Simulation summary

PBEsol + spin-orbit coupling predicts that LaPtGa6 (P4/mmm, no. 123) has a superconducting pairing gap of 0.059 meV, a superconducting London penetration depth of 54 nm, a coherence length of 1600 nm, a Sommerfeld constant γ including the electron-phonon factor (1 + λ) of 8.5 mJ/(K² mol of formula units), a density of states at the Fermi level for both spins of 0.31 per eV per atom and an intraband plasma frequency Ωp of 4.4 eV.

DFT (r2SCAN) gives Sn2Se3 (P-3m1, no. 164) a superconducting pairing gap of 0.42 meV, a superconducting gap spread of 59 %, a superconducting London penetration depth of 100 nm, a coherence length of 130 nm, a Sommerfeld constant γ including the electron-phonon factor (1 + λ) of 6.3 mJ/(K² mol of formula units) and a density of states at the Fermi level for both spins of 0.31 per eV per atom.

DFT (r2SCAN) predicts that PtSi (Cmcm) has a superconducting pairing gap of 0.078 meV, a superconducting London penetration depth of 56 nm, a coherence length of 1200 nm, a Sommerfeld constant γ including the electron-phonon factor (1 + λ) of 1.7 mJ/(K² mol of formula units), a density of states at the Fermi level for both spins of 0.25 per eV per atom and an intraband plasma frequency Ωp of 4.3 eV. In experiments on PtSi (Pnma), the plasma energy is 3.69 eV (film, IR ellipsometry).

PBEsol + spin-orbit coupling predicts that B2 LuHg has a superconducting pairing gap of 0.059 meV, a superconducting London penetration depth of 49 nm, a coherence length of 1500 nm, a Sommerfeld constant γ including the electron-phonon factor (1 + λ) of 4.1 mJ/(K² mol of formula units), a density of states at the Fermi level for both spins of 0.59 per eV per atom and an intraband plasma frequency Ωp of 4.9 eV.

DFT (r2SCAN) predicts that V3C2 (R-3c, no. 167) has a superconducting pairing gap of 1.4 meV, a superconducting gap spread of 43 %, a superconducting London penetration depth of 70 nm, a coherence length of 23 nm, a Sommerfeld constant γ including the electron-phonon factor (1 + λ) of 15 mJ/(K² mol of formula units) and a density of states at the Fermi level for both spins of 0.73 per eV per atom.

DFT (r2SCAN) predicts that Ga2Ti5N3 (R-3m) has a superconducting pairing gap of 0.59 meV, a superconducting gap spread of 110 %, a superconducting London penetration depth of 83 nm, a coherence length of 63 nm, a Sommerfeld constant γ including the electron-phonon factor (1 + λ) of 20 mJ/(K² mol of formula units) and a density of states at the Fermi level for both spins of 0.54 per eV per atom.

DFT (r2SCAN) predicts that La2PdCuGe4 (Amm2, no. 38) has a superconducting pairing gap of 0.095 meV, a superconducting London penetration depth of 72 nm, a coherence length of 770 nm, a Sommerfeld constant γ including the electron-phonon factor (1 + λ) of 9.0 mJ/(K² mol of formula units), a density of states at the Fermi level for both spins of 0.32 per eV per atom and an intraband plasma frequency Ωp of 3.3 eV.

DFT (r2SCAN) gives Sc4S3 (Cmmm) a superconducting pairing gap of 0.022 meV, a superconducting London penetration depth of 79 nm, a coherence length of 2500 nm, a Sommerfeld constant γ including the electron-phonon factor (1 + λ) of 11 mJ/(K² mol of formula units), a density of states at the Fermi level for both spins of 0.50 per eV per atom and an intraband plasma frequency Ωp of 2.9 eV.

DFT (r2SCAN) predicts that LaNiZn (P-62m, no. 189) has a superconducting pairing gap of 0.89 meV, a superconducting gap spread of 23 %, a superconducting London penetration depth of 75 nm, a coherence length of 44 nm, a Sommerfeld constant γ including the electron-phonon factor (1 + λ) of 11 mJ/(K² mol of formula units) and a density of states at the Fermi level for both spins of 0.78 per eV per atom.